DFT results

PET-OMAD-S (machine-learned potential) run on Ta-Nb-W-Mo compound TaNb2W2Mo (space group Cmmm) finished: cell volume per atom = 16.4 Å³ per atom
r²SCANh run on sodium silver gold fluoride (Na3Ag2AuF6) (space group C2/m), +0.8% biaxial strain in the (001) plane finished: calculated E_gap = 3.21 eV
MACE-MPA-0 (machine-learned potential) run on Zn3BN3 (space group P4/mmm) finished: formation enthalpy = -0.02 eV/atom
PBEsol run on RbTlO (space group R3m) finished: frequency of the lowest Γ-point optical mode (negative values denote imaginary frequencies) = 63.09 cm^-1, relative permittivity ε_r (electronic contribution, averaged over directions) = 5.702, static refractive index n(0) averaged over directions = 2.388
HSE06 run on Sn5C2Ge3 (space group Cm) finished: formation enthalpy = 0.50 eV/atom
PBEsol run on Rb3KO2 (space group P-4m2) finished: bulk modulus K = 28 GPa
PET-OMat-S (machine-learned potential) run on WCuPtNi (space group I-4m2) (remark: without LO-TO splitting) finished: top zone-centre optical mode = 217 cm^-1
DD-r²SCANH run on Rb2CaMgBi2 (space group P-4m2) finished: calculated direct gap E_g,dir = 1.563 eV
r2SCAN run on Rb3RhH6 (space group Fm-3m), -0.8% uniaxial strain along [110] finished: frequency of the lowest Γ-point optical mode (negative values denote imaginary frequencies) = 77.54 cm^-1, relative permittivity ε_r (electronic contribution, averaged over directions) = 3.219, static refractive index n(0) averaged over directions = 1.794
PBEsol+DMFT run on hafnium zirconium nickel silicide (HfZrNiSi3) (space group Amm2), on the lattice of HfTiNiSi3 finished: maximum PM-phase persistent d-shell moment = 0.064 Bohr magnetons, largest instantaneous d-electron local moment = 1.025 Bohr magnetons, ratio of the quasiparticle effective mass to the band mass = 1.095
r²SCAN+rVV10 run on Pb3CdSSe3 (space group Imm2), -1% biaxial strain in the (001) plane finished: longest center-to-vertex distance in the Pb coordination polyhedron = 3.013 angstrom, perpendicular strain ε_⊥ along the (001) normal = 0.560 %
OFR2 run on 10H-carborundum (space group P3m1) finished: cell volume per atom = 10.4 Å³ per atom [observed: volume = 10.34 Å³/atom (diffraction)]
PBEsol run on BaSnN (space group P42/mmc) finished: calculated E_gap = 0.00 eV
r2SCAN run on rock-salt magnesium selenide, +5.4% shear strain between [110] and [001] finished: calculated E_gap = 2.14 eV [observed: unstrained MgSe (zinc blende, F-43m): band gap = 4.05 eV (300 K)]
EAM (force field) run on Co-Ag compound Co7Ag (space group Fm-3m) (remark: without LO-TO splitting) finished: top zone-centre optical mode = 306 cm^-1
PBEsol run on Hf2N2O (space group I4/mmm) finished: frequency of the lowest Γ-point optical mode (negative values denote imaginary frequencies) = 170.7 cm^-1, Tr(κ_L)/3 at room temperature = 26.54 W m-1 K-1, c-axis phonon thermal conductivity κ_ph at room temperature = 17.47 W m-1 K-1, average lattice thermal conductivity of the isotopically pure crystal at room temperature = 26.66 W m-1 K-1
PBEsol run on strontium magnesium rhodium germanide (SrMgRh2Ge2) (space group P-3m1) finished: intrinsic resistivity at 300 K = 20.3 micro-ohm cm
PBEsol run on SrIrCoSi2 (space group I-4m2) finished: D(E) averaged from about 0.2 eV below to about 0.2 eV above E_F = 0.350 states/eV per atom, polycrystalline shear modulus in the Voigt-Reuss-Hill approximation = 79.93 GPa, modulus of elasticity (Hill average) = 191.9 GPa, C11 = 241.0 GPa, C12 = 89.78 GPa, C13 = 61.44 GPa
PBEsol run on Ba-Zn-In-Ga compound BaZnInGa2 (space group Imm2) finished: frequency of the lowest Γ-point optical mode (negative values denote imaginary frequencies) = 67.91 cm^-1, electron-phonon coupling constant λ = 0.457, electron mean free path λ (300 K) = 8.428 nm
rVV10 run on LaFBr2 (space group P63/mmc), +1.5% uniaxial strain along [11-20] finished: strain energy = 1.268 meV per atom, uniaxial stress (+ tensile, − compressive) = 1.002 GPa
BEEF-vdW run on Hg5S3Te2 (space group Imm2) finished: formation enthalpy = -0.03 eV/atom
HSE06 run on calcium zinc tungsten oxide (Ca2ZnWO6) (space group I4/m) (remark: doubtful) finished: effective mass of electrons = 2.06 m_0
LDA run on La-Sc-Au compound La2ScAu (space group P4mm) finished: D(E) averaged from about 0.2 eV below to about 0.2 eV above E_F = 1.296 states/eV per atom, avg. Fermi velocity v_F = 2.841 10⁵ m/s
r2SCAN run on Mg5S4Se (space group R3m) finished: formation enthalpy = -1.62 eV/atom